{"formula": "ordered SnS₀.₅Se₁.₅", "sg": "Pm, No. 6", "xc": "PBE+D3(BJ)", "remark": "doubtful", "orientationally averaged effective hole mass (harmonic average) [m_e]": 0.611}
{"formula": "Fe4Ni", "sg": "I4/m", "xc": "r2SCAN+rVV10", "calculated bandgap energy [eV]": 0.0}
{"formula": "osmium", "sg": "P6₃/mmc, No. 194", "case": "Hᵢ⁰ center, 36-atom supercell at +1.5% equibiaxial strain parallel to (0001), pure elements as reservoirs", "xc": "DFT-PBEsol", "energy of formation [eV]": 0.5}
{"formula": "ordered Ge₀.₅Sn₀.₅O", "sg": "Cm, No. 8", "xc": "DFT-PBE", "mean atomic volume [Å³ per atom]": 17}
{"formula": "Mg2CdPCl3", "sg": "P4/mmm", "xc": "DFT-PBE", "a [angstrom]": 5.429, "c-axis length [angstrom]": 5.207, "D_calc [g cm⁻³]": 3.228, "average nearest-neighbour interatomic distance [angstrom]": 2.619, "mean bond length at the Cl site for 4-fold coordination [angstrom]": 2.678}
{"formula": "monoclinic CoGe", "sg": "C2/m", "xc": "DFT-PBE", "shortest interatomic distance d_min [angstrom]": 2.379}
{"formula": "Sb6Se2Te7", "sg": "C2/m", "xc": "PET-OMat-S+D3(BJ) (machine-learned potential)", "minimum optical phonon frequency ω_min at the Γ point (imaginary modes negative) [cm⁻¹]": 52.00}
{"formula": "Ti₂N₂ClBr", "sg": "R3m, No. 160", "case": "N(Cl)⁰ center, 24-atom simulation cell, with respect to the elemental phases", "xc": "PET-OMat-S+D3(BJ) (machine-learned potential)", "energy of formation [eV]": 4.9}
{"formula": "K6Si2O7", "sg": "P21/c", "case": "N substituting for O (site 3 of 4), 1 in 14", "xc": "SevenNet-l3i5+D3(BJ) (machine-learned potential)", "substitution energy E_sub [eV]": 5.2}
{"formula": "InGa3Te2Se2", "sg": "P3m1", "case": "As substituting for Se (site 1 of 2), 12.5% As", "xc": "PBE+D3", "remark": "doubtful: the moment doesn't fit the electron count, so bands are partly filled on this k-mesh", "total magnetic moment per cell [Bohr magnetons]": 0.515, "highest spin moment of any atom [Bohr magnetons]": 0.075}
{"formula": "CsCl-type AlRh", "case": "Cu(Al) center, 1 of 16 replaced", "xc": "DFT-PBE", "electronic DOS in a window of about ±0.4 eV centered on the Fermi energy [states/eV per atom]": 0.234}
{"formula": "aluminum orthotantalate", "sg": "C2/m, No. 12", "case": "(001) slab, thickness t = 6.2 Å", "xc": "DFT-PBE", "EA [eV]": 2.6}
{"formula": "zinc-blende Sn₀.₅Ge₀.₅", "xc": "PET-OMat-S (machine-learned potential)", "mean atomic volume [Å³ per atom]": 30}
{"formula": "La₄CuPtO₈", "sg": "Cmmm, No. 65", "xc": "DFT-PBEsol", "magnetic moment per atom [Bohr magnetons per atom]": 0.0}
{"formula": "rock-salt indium mononitride", "sg": "Fm3̄m, No. 225", "case": "(001) slab, thickness t = 9.3 Å", "xc": "DFT-PBEsol", "remark": "doubtful", "WF [eV]": 4.3}
{"formula": "rutile hafnium(IV) oxide", "case": "(001) slab, thickness t = 8.0 Å", "xc": "DFT-PBEsol", "EA [eV]": 2.0, "lab value": "HfO2 (phase not stated): electron affinity 2.5 eV"}
{"formula": "Mg4SnGeO4Se4", "sg": "Cm", "xc": "DFT-PBEsol", "mean bond length at the Ge site for 2-fold coordination [angstrom]": 1.785, "mean bond length at the Sn site for 2-fold coordination [angstrom]": 2.024}
{"formula": "SbAsI₆", "sg": "R3, No. 146", "case": "2D slab, layer count 1", "xc": "r2SCAN+D3(BJ)", "EA [eV]": 3.9}
{"formula": "TiTaSi₂", "sg": "Immm, No. 71", "case": "(100) slab, thickness t = 8.9 Å", "xc": "WC", "remark": "doubtful", "electronic DOS in a window of about ±0.2 eV centered on the Fermi energy [states/eV per atom]": 0.716}
{"formula": "RhPtAl2", "sg": "P4/mmm", "case": "(110) surface, 6.6 Å film", "xc": "DFT-r2SCAN", "WF [eV]": 4.9}
{"formula": "Hf₂N₂S", "sg": "P6₃/mmc, No. 194", "case": "(112̄0) slab, thickness t = 7.1 Å", "xc": "DFT-PBEsol", "E_surf [J/m^2]": 1.7}
{"formula": "InGaPSb", "sg": "R3m, No. 160", "case": "Zn(In) center, 1 of 7 replaced", "xc": "WC", "electronic DOS in a window of about ±0.4 eV centered on the Fermi energy [states/eV per atom]": 0.167}
{"formula": "Zn₃S₂Se", "sg": "P3m1, No. 156", "xc": "DFT-PBEsol", "calculated largest eigenvalue gap in the neighborhood of the Fermi level [eV]": 1.386, "calculated E_LUMO − E_HOMO [eV]": 1.386}
{"formula": "alpha-GeSe", "sg": "Pnma", "case": "sheet, 1 layer", "xc": "LAK", "EA [eV]": 3.1, "lab value": "GeSe (Pnma): electron affinity 4.27 eV (ionisation energy less the band gap)"}
{"formula": "Re₂C", "sg": "P6₃/mmc, No. 194", "case": "(101̄0) slab, thickness t = 7.4 Å", "xc": "PBEsol+SOC", "remark": "doubtful: it includes the strain energy of another functional's geometry", "E_surf [J/m^2]": 3.9}
{"formula": "C15 HfZn₂", "sg": "Fd3̄m, No. 227", "case": "W(Hf) center, 1 of 8 replaced", "xc": "DFT-r2SCAN", "a [angstrom]": 7.230, "average distance from the dopant site to its 16 nearest neighbors [angstrom]": 2.986, "relative variation of the volume per atom [%]": -2.142}
{"formula": "spinel ZnSc₂O₄", "xc": "DFT-PBE", "D_calc [g cm⁻³]": 4.273, "average nearest-neighbour interatomic distance [angstrom]": 2.068, "a [angstrom]": 8.801, "mean bond length at the Sc site for 6-fold coordination [angstrom]": 2.122}
{"formula": "Ga2AlAs3", "sg": "Cm", "case": "(010) surface, 18.1 Å film", "xc": "PBE+D3(BJ)", "calculated E_g^dir [eV]": 1.126}
{"formula": "CSi3", "sg": "R3m", "xc": "DFT-PBEsol", "electronic DOS in a window of about ±0.2 eV centered on the Fermi energy [states/eV per atom]": 0.221, "average Fermi velocity [10⁵ m/s]": 7.887}
{"formula": "ordered Ga₀.₂Al₀.₈Sb", "sg": "Imm2, No. 44", "case": "(010) slab, thickness t = 10.9 Å", "xc": "rev-vdW-DF2", "EA [eV]": 4.2}
{"formula": "CdP2", "sg": "I4122", "xc": "DFT-PBEsol", "elastic stiffness c44 [GPa]": 42.28, "ν_H": 0.279}
{"formula": "ordered Si₀.₅Ge₂.₅N₄", "sg": "Pm, No. 6", "case": "V(Ge)⁰ center (site 1 of 5), 28-atom supercell", "xc": "DFT-PBE", "total magnetic moment per cell [Bohr magnetons]": 4.001, "highest spin moment of any atom [Bohr magnetons]": 0.697}